First-principles data

We ran PBE on RuCoNi2Si8 (P2/m) (-4.5% biaxial strain in the (001) plane) and found that its volume is 13.1 Å³/atom. We ran LDA on AuBiO2 (P3m1, No. 156) (remark: doubtful: it includes the strain energy of another functional's geometry) and found that its E_form is -0.48 eV/atom. When spinel Sn3N4 is calculated with PBE0@PBE, the theoretical E_g (direct) is 1.867 eV. Measurements on it find a band gap of 1.55 eV (γ, spinel). We ran PBEsol on CSiO4 (I41md, No. 109) and found that its directionally averaged hole effective mass (harmonic mean) is 2.105 mₑ. When AuCuSn2 (P-3m1, No. 164) (-1.5% isotropic strain within the (10-10) plane) is calculated with PET-MAD-S 1.6 (machine-learned potential), the energy relative to the unstrained structure is 3.323 meV/atom and the mean in-plane stress σ_∥ (positive = tensile) is -1.740 GPa. When AlAs (Cmcm, No. 63) is calculated with PBEsol, the mass density is 4.681 g cm⁻³, the mean NN distance is 2.618 angstrom, the lattice parameter a is 5.236 angstrom, the length of lattice vector b is 5.264 angstrom, the c is 5.246 angstrom and the minimum distance from Al to any other atom is 2.618 angstrom. Experiment gives AlAs (zincblende, F-43m) a density of 3.76 g/cm³. When cubic SrHfO3 is calculated with PBE (remark: doubtful), the directionally averaged hole effective mass (harmonic mean) is 1.264 mₑ. When AlInO3 (R-3c, No. 167) (in the ScInO3 lattice) is calculated with PBEsol, the directionally averaged hole effective mass (harmonic mean) is 0.484 mₑ. We ran PBEsol on Ni2Ge (P63/mmc, No. 194) and found that its mass density is 9.220 g cm⁻³, its mean NN distance is 2.364 angstrom, its lattice parameter a is 3.972 angstrom, its c is 5.010 angstrom and its mean first-shell distance at the Ni site is 2.544 angstrom. Experimentally, it has a = 3.95, c = 5.04 Å (NiAs type, composition may deviate from nominal). When In4BP5 (Cm, No. 8) (ε_biax = +2% in the (001) plane, all other strains zero) is calculated with r2SCAN, the mean NN distance is 2.356 angstrom, the shortest In–X distance (X in the first shell) is 2.541 angstrom and the largest In–ligand distance in the first coordination shell is 2.634 angstrom. We ran PBE on Tb3Mn6GeSi2 (P63/mmc) and found that its lattice parameter a is 5.335 angstrom and its c is 15.87 angstrom. We ran WC on HfNbC2 (P4/mmm, No. 123) (-1.6% isotropic strain within the (100) plane) and found that its theoretical E_gap is 0.00 eV. We ran PBEsol on Al3PAs2 (Imm2, No. 44) and found that its lattice parameter a is 3.968 angstrom, its length of lattice vector b is 11.90 angstrom, its c is 5.608 angstrom, its mass density is 3.284 g cm⁻³, its mean NN distance is 2.401 angstrom and its shortest P–X distance (X in the first shell) is 2.373 angstrom. When Li2O (Fm-3m) (-0.8% biaxial strain in the (111) plane) is calculated with PBEsol, the volume is 7.9 Å³/atom. In the lab, unstrained Li2O (Fm-3m) shows a volume of 8.18 Å³/atom (diffraction). We ran PBE on Nb2CP (P3m1) and found that its E_form is -0.13 eV/atom. When CuGaW2O8 (P2, No. 3) (+1% isotropic strain within the (010) plane) is calculated with PBE, the volume is 11.2 Å³/atom. We ran PBE on NiCo2S4 (Fd-3m, No. 227) ([001] axis strained uniaxially by -3%) and found that its theoretical E_gap is 0.00 eV. In experiments on unstrained NiCo2S4 (spinel, Fd-3m), the band gap is 0 eV (metallic, no gap). We ran PBEsol on rock-salt InTe and found that its volume is 29.2 Å³/atom. Measurements on it find a volume of 29.22 Å³/atom (diffraction). We ran PBEsol on GaB4P4As (R3m, No. 160) (remark: without LO-TO splitting) and found that its highest phonon wavenumber at q = 0 (without LO–TO splitting) is 765 cm^-1. We ran GW (G0W0@PBE) on 3R-MoS2 (R3m, No. 160) (at p = 2 GPa) and found that its theoretical E_gap is 1.04 eV. When Zn2ScAl3O8 (Cm, No. 8) is calculated with MACE-MPA-0+D3(BJ) (machine-learned potential) (remark: without LO-TO splitting), the highest phonon wavenumber at q = 0 (without LO–TO splitting) is 717 cm^-1. When CsLaTi2Te6 (P-6m2, No. 187) is calculated with LDA (remark: doubtful: it includes the strain energy of another functional's geometry), the E_form is -0.87 eV/atom. When Cu2ScGaO4 (P-3m1, No. 164) is calculated with vdW-DF-C09, the E_form is -2.01 eV/atom. We ran B3LYP on Al4P3Bi (Amm2) and found that its theoretical E_g (direct) is 1.204 eV.